First-principles data

PBEsol run on NaRhS2 [P-3m1], +1% uniaxial strain along [11-20] (remark: doubtful) finished: static ε_r = 13.9
r2SCAN run on GaSbTi [P4/nmm, tetragonal] finished: formation energy = -0.35 eV atom⁻¹
LDA+U run on Mg2CdZnTe4 [P-4m2] finished: frequency of the lowest Γ-point optical mode (negative values denote imaginary frequencies) = 32.43 cm-1, ε_∞ (isotropic average) = 7.109, long-wavelength index of refraction (isotropic average) = 2.666, birefringence (n_e − n_o) = -0.025
r2SCAN run on Hf5Pt3 [P-4m2, tetragonal], uniaxial strain ε = +2% along [001] (remark: without LO-TO splitting) finished: highest-frequency Γ mode without LO–TO splitting = 232 cm-1
HSE06 run on GeO4Zr [Pmn2_1, orthorhombic] finished: calculated E_gap = 3.78 eV
PET-OMAD-S (machine-learned potential) run on ordered InP0.5As0.25Sb0.25 [I-4, tetragonal] (remark: without LO-TO splitting) finished: highest-frequency Γ mode without LO–TO splitting = 311 cm-1
HSEsol run on BePbSb2 [I-42d, tetragonal] finished: DOS within ~0.2 eV of E_F = 0.040 states/eV per atom
HISS run on AuCa2Co3 [R-3m, rhombohedral], -1% biaxial strain parallel to (10-10) finished: DOS within ~0.2 eV of E_F = 0.277 states/eV per atom, near-E_F spin polarization = 6.01 %, largest atomic spin magnetic moment = 1.924 Bohr magnetons
rVV10 run on ZrPtS3Se [Cm] finished: cell volume per atom = 22.1 Å^3/atom
RS-DDH run on I2Na6OS [Fm-3m, cubic] finished: calculated E_gap = 4.21 eV
PET-OMat-S (machine-learned potential) run on ordered Ta0.75Nb0.25Rh [I4/mmm, tetragonal] (remark: without LO-TO splitting) finished: highest-frequency Γ mode without LO–TO splitting = 217 cm-1
LDA run on 1T-PdSe2 finished: DOS within ~0.2 eV of E_F = 0.411 states/eV per atom
r2SCAN run on GaNi4Y [Cmmm, orthorhombic], using the YNi4Si cell parameters finished: calculated E_gap = 0.00 eV
LDA+SOC run on Ca2IrSi [Amm2, orthorhombic] finished: calculated E_gap = 0.00 eV
r2SCAN run on bct Sn [I4/mmm] finished: cell parameter a = 3.963 angstrom, cell length c = 3.451 angstrom, ρ = 7.276 g/cm³, nearest-neighbor distance averaged over all atoms = 3.291 angstrom; vs experiment: a = 3.182, c = 5.831 Å (diffraction); Sn (white tin, I41/amd): density 7.3 g/cm³ (293 K)
TM run on LaMgPd2Si [I-4m2, tetragonal] finished: formation energy = -0.66 eV atom⁻¹
LDA run on AsF5K2 [I4mm, tetragonal] (remark: without LO-TO splitting) finished: highest-frequency Γ mode without LO–TO splitting = 618 cm-1
PBEsol run on BaPtS6 [P-1, triclinic] finished: polycrystalline shear modulus in the Voigt-Reuss-Hill approximation = 10.34 GPa, Young's modulus E in the Hill approximation = 26.74 GPa, ν_VRH = 0.293, polycrystalline longitudinal elastic wave velocity v_l = 3.038 km s⁻¹, polycrystalline transverse sound velocity = 1.643 km s⁻¹
HSE06 run on AlLa2Ni2Si [P4mm, tetragonal] finished: frequency of the lowest Γ-point optical mode (negative values denote imaginary frequencies) = 76.93 cm-1
vdW-DF-cx run on Mg2OS3Zr [Cm, monoclinic] finished: cell volume per atom = 20.3 Å^3/atom
PBEsol run on ordered Ge0.5Si5.5C [R3m, rhombohedral] finished: cell volume per atom = 17.3 Å^3/atom
v2-sregTM run on ordered Ba0.5Sr1.5Zn [P4mm, tetragonal], uniaxial strain ε = +2% along [001] finished: calculated E_gap = 0.00 eV
r2SCAN+SOC run on CSi7Sn2 [R3m, rhombohedral], +1.5% biaxial strain parallel to (0001) finished: DOS within ~0.2 eV of E_F = 0.061 states/eV per atom
PBEsol run on Cs2TiSe3 [Cmcm], -2% biaxial strain in the (010) plane finished: strain energy per atom = 3.819 meV atom⁻¹, mean in-plane stress σ_∥ (positive = tensile) = -0.937 GPa
PET-MAD-S 1.6 (machine-learned potential) run on Na2NiZnO4 [P2/m], +2.4% uniaxial strain along [100], other dimensions held finished: strain energy per atom = 3.882 meV atom⁻¹, uniaxial stress (+ tensile, − compressive) = 5.005 GPa
PBEsol run on AgAu3InLa [R3m, rhombohedral] finished: polycrystalline shear modulus in the Voigt-Reuss-Hill approximation = 29.45 GPa, Young's modulus E in the Hill approximation = 81.12 GPa, highest Γ-point phonon frequency of the simulation cell = 211.2 cm-1, ν_VRH = 0.377, polycrystalline longitudinal elastic wave velocity v_l = 3.409 km s⁻¹, polycrystalline transverse sound velocity = 1.514 km s⁻¹
PBEsol run on RbGaIn2Cl6 [R3] finished: hole conductivity effective mass (directional harmonic mean) = 3.953 m0, elastic stiffness constant C11 = 25.47 GPa, elastic stiffness constant C12 = 25.22 GPa, elastic stiffness constant C13 = 13.35 GPa, elastic stiffness constant C33 = 6.24 GPa
rMS-RPBEl run on TiAl2 [Cmmm] finished: DOS within ~0.2 eV of E_F = 0.421 states/eV per atom
LDA run on F6HfMg [Fm-3m, cubic] finished: frequency of the lowest Γ-point optical mode (negative values denote imaginary frequencies) = 20.34 cm-1
vdW-DF-C09 run on MoSi [P2_13, cubic] (remark: without LO-TO splitting) finished: highest-frequency Γ mode without LO–TO splitting = 445 cm-1
HSE06+D3(BJ) run on ordered Si0.75Ge0.25TeI [P1, triclinic] finished: cell volume per atom = 33.4 Å^3/atom
optB88-vdW run on IrNiW2 [Pmm2, orthorhombic] finished: DOS within ~0.2 eV of E_F = 0.672 states/eV per atom, mean Fermi velocity ⟨v_F⟩ = 4.271 10⁵ m/s